Cu₂S₃Sn (space group Cc) was studied in GGA-PBEsol, where its ΔHf equals -0.38 eV/atom. As measured, Cu2S3Sn (Cc) has a formation enthalpy of -264 kJ/mol, or -0.456 eV per atom (from its formation enthalpy from sulphides).

Within GGA-PBE, BaBiClO₂ (space group Cmcm) (remark: doubtful: it includes the strain energy of another functional's geometry) is found to have a ΔHf of -1.96 eV/atom.

MgO₆Zn₅ (space group P3m1) was studied in MACE-MPA-0 (machine-learned potential), where its ΔHf equals -1.77 eV/atom.

An atomically thin sheet of ordered TaSe₁.₂₅S₀.₇₅ was studied in GGA-PBEsol, where its ΔHf equals -0.92 eV/atom.

Within DFT-LDA, O₄TaY (space group P2₁) (remark: doubtful: it includes the strain energy of another functional's geometry) is found to have a ΔHf of -3.60 eV/atom. Experiment gives O4TaY (M' monoclinic, P2/c) a formation enthalpy of -2067 kJ/mol (powder, 298 K, oxide melt solution calorimetry with literature oxide enthalpies).

Within LAK, AsIn₄P₂Sb (space group P4̄2m) is found to have a ΔHf of -0.39 eV/atom.

Within PBE+D3(BJ), an atomically thin sheet of Sb₂Se₃ (space group Pnma) (1-layer-thick film) is found to have a ΔHf of -0.13 eV/atom.

Within GGA-PBEsol, LiNaO₆Ta₂ (space group Cmmm) (remark: doubtful: it includes the strain energy of another functional's geometry) is found to have a ΔHf of -2.65 eV/atom.

epsilon-GaSe was studied in PBE+D3(BJ), where its ΔHf equals -0.56 eV/atom. When it is measured, the formation enthalpy is -159 kJ/mol, or -0.824 eV/atom (298 K).

Within GGA-PBEsol, C₃Nb₂Ta₂ (space group R3m) is found to have a ΔHf of -0.62 eV/atom.

GeSb₂SnTe₅ (space group Cm) was studied in PET-OMat-S (machine-learned potential), where its ΔHf equals -0.13 eV/atom.

Within r2SCAN+rVV10, AlBi₂GaO₆ (space group R3) is found to have a ΔHf of -2.03 eV/atom.

Within GGA-PBE, an atomically thin sheet of NbPdS₆Ta (space group Cm) (1-layer-thick film) (remark: doubtful: it includes the strain energy of another functional's geometry) is found to have a ΔHf of -0.87 eV/atom.

NiRuSi₂ (space group Pmn2₁) was studied in r2SCAN meta-GGA, where its ΔHf equals -0.60 eV/atom.

FeB-type SiTi (space group Pnma) was studied in DFT-LDA (remark: doubtful: it includes the strain energy of another functional's geometry), where its ΔHf equals -0.84 eV/atom. Measurements on it find a formation enthalpy of -39.2 kcal/mol (298 K).

Within GGA-PBEsol, delafossite YCuO2 (space group R-3m) is found to have a ΔHf of -2.45 eV/atom.

Within PET-OMat-S (machine-learned potential), NiSi₃Y (space group Cmmm) is found to have a ΔHf of -0.69 eV/atom.

In2GaSb3 (space group Imm2) was studied in GGA-PBEsol, where its ΔHf equals -0.09 eV/atom.

Heusler ScCu2In (space group Fm-3m) was studied in PET-OMat-S (machine-learned potential), where its ΔHf equals -0.32 eV/atom.

Within PBE+D3(BJ), ordered Sn₀.₅Ge₀.₅O₂ (space group P2₁/m) (remark: doubtful: it includes the strain energy of another functional's geometry) is found to have a ΔHf of -1.61 eV/atom.

An atomically thin sheet of Br₆GdY (space group C2) (1-layer-thick film) was studied in PBE+D3(BJ), where its ΔHf equals -2.07 eV/atom.

Within MACE-MPA-0 (machine-learned potential), TiNi3-type Pd₃Th is found to have a ΔHf of -0.95 eV/atom. When it is measured, the formation enthalpy is -344 kJ/mol, or -0.892 eV per atom (give or take 0.033, by high-temperature direct synthesis calorimetry).

h-NSc was studied in GGA-PBEsol, where its ΔHf equals -1.94 eV/atom. When NSc (Fm-3m) is measured, the formation enthalpy is -68 kcal/mol (298 K).

WReS4 (space group C2/m) was studied in DFT-LDA (remark: doubtful: it includes the strain energy of another functional's geometry), where its ΔHf equals -0.73 eV/atom.

Within GGA-PBE, N₃Nb₂RuW (space group Imm2) (remark: doubtful: it includes the strain energy of another functional's geometry) is found to have a ΔHf of -0.43 eV/atom.

Within LAK, ordered Ta₀.₅Nb₀.₅N (space group Pmc2₁) (remark: doubtful: it includes the strain energy of another functional's geometry) is found to have a ΔHf of -0.94 eV/atom.

Within DFT-LDA, MoNbS₄ (space group Cm) (remark: doubtful: it includes the strain energy of another functional's geometry) is found to have a ΔHf of -1.13 eV/atom.

Within GGA-PBE, AlGaInN₅Sc₂ (space group Cm) is found to have a ΔHf of -0.84 eV/atom.

Within GGA-PBE, Ge₂MgO₄Zn (space group Cmmm) is found to have a ΔHf of -1.21 eV/atom.

Within rev-vdW-DF2, Cd₂Hg₂Te₅Zn (space group R3m) is found to have a ΔHf of -0.26 eV/atom.

Within GGA-PBEsol, α-B₂Mo (space group P6/mmm) is found to have a ΔHf of -0.35 eV/atom. As measured, B2Mo (P6/mmm) has a formation enthalpy of -96.2 kJ/mol, or -0.332 eV/atom (hexagonal, 298 K).

Within GGA-PBE, AlGaLu₂O₆ (space group R3) is found to have a ΔHf of -2.92 eV/atom.